Calculated properties

BaCdSe$_{2}$ (space group P6$_{3}$/mmc)
functional: MACE-MPA-0 (machine-learned potential)
remark: without LO-TO splitting
top zone-centre optical mode: 167 1/cm

BaPtSn$_{3}$ (space group I4mm)
functional: PET-OMat-S (machine-learned potential)
frequency of the lowest Γ-point optical mode (negative values denote imaginary frequencies): 57.00 1/cm

Pt$_{5}$Ge (space group C2/m)
functional: BEEF-vdW
formation energy per atom: -0.1 eV per atom

In$_{2}$TeS (space group Pmn2$_{1}$)
functional: DFT (PBEsol)
bulk modulus K: 29 GPa

HfTiMn$_{4}$ (space group F$\bar{4}$3m)
functional: DFT (r2SCAN)
remark: doubtful
electronic density of states near the Fermi level (within about 0.2 eV): 0.790 states/eV per atom
spin polarization around the Fermi energy: 77.23 %
maximum local spin moment: 1.738 Bohr magnetons

AgTaCl$_{6}$ (space group R$\bar{3}$), at a pressure of 1.5 GPa
functional: TASK
calculated E$_{g}$ (direct): 2.649 eV

rubidium tetrachloropalladate (space group P4/mmm)
functional: DFT (PBEsol)
frequency of the lowest Γ-point optical mode (negative values denote imaginary frequencies): 68.40 1/cm
Tr(κ$_{L}$)/3 at 300 K: 0.603 W/mK
in-plane (⊥ c) lattice thermal conductivity at 300 K: 0.587 W/mK
κ$_{ph}$ ∥ c at 300 K: 0.633 W/mK
κ$_{l}$,avg (300 K, no isotope scattering): 0.603 W/mK

BaAg2Si2 (space group I4/mmm), -2% biaxial strain in the (110) plane
functional: PET-OMat-S (machine-learned potential)
volume per atom: 22 A^3/atom

Mg3Cd2HgSe6 (space group P3m1)
functional: DFT (PBEsol)
remark: without LO-TO splitting
top zone-centre optical mode: 307 1/cm

MoIr3 (space group P63/mmc), +0.75% biaxial strain in the (0001) plane
functional: hybrid DFT (HSE06)
volume per atom: 14 A^3/atom
experimental value: unstrained MoIr3 (P63/mmc): volume 14.29 Å³/atom (diffraction)

platinum(II) sulfide (space group P4$_{2}$/mmc), +2% uniaxial deformation along [100]
functional: PET-OMat-S (machine-learned potential)
Tr(κ$_{L}$)/3 at 300 K: 55.72 W/mK
in-plane (⊥ c) lattice thermal conductivity at 300 K: 56.85 W/mK
κ$_{ph}$ ∥ c at 300 K: 53.45 W/mK
κ$_{l}$,avg (300 K, no isotope scattering): 58.05 W/mK

RhCuAl6 (space group Fm-3m)
functional: DFT (LDA)
remark: without LO-TO splitting
top zone-centre optical mode: 410 1/cm

rhombohedral nickel carbide, -1% uniaxial deformation along [11$\bar{2}$0]
functional: MACE-MPA-0 (machine-learned potential)
E(ε) − E(0): 0.591 meV atom⁻¹
uniaxial stress (+ tensile, − compressive): -1.927 GPa

SrMn$_{2}$H$_{6}$ (space group P6/mmm)
functional: DFT (r2SCAN)
calculated density: 3.683 g/cc
mean NN distance: 1.864 Å
a-axis length: 4.713 Å
c: 4.771 Å
average nearest-neighbor distance at the 2-coordinate H site: 1.763 Å

BaCoIn$_{3}$ (space group Pm$\bar{3}$m), fixed BaRuIn$_{3}$ cell
functional: DFT (r2SCAN)
mean NN distance: 2.807 Å
average nearest-neighbor distance at the 6-coordinate Co site: 2.593 Å

HfTaS3Se (space group P3m1)
functional: rVV10
frequency of the lowest Γ-point optical mode (negative values denote imaginary frequencies): 24.20 1/cm